[HSE] BiTl3F6 in R3, No. 146: computed band gap Eg = 4.6 eV
[r²SCAN+U] hureaulite (Mn5(HPO4)2(PO4)2·4H2O): atomic volume = 10 Å3/atom [measured: volume = 9.71 Å³/atom (298 K, diffraction)]
[r²SCAN] Li4Na2Br3Cl3 in P4mm, No. 99: electronic contribution to the dielectric constant = 2.82, lowest zone-centre optical mode frequency = -44 1/cm, maximum zone-center phonon frequency with LO-TO splitting = 374 1/cm
[GGA-PBEsol] NbKTe2 in P6_3/mmc, No. 194: computed band gap Eg = 0.7 eV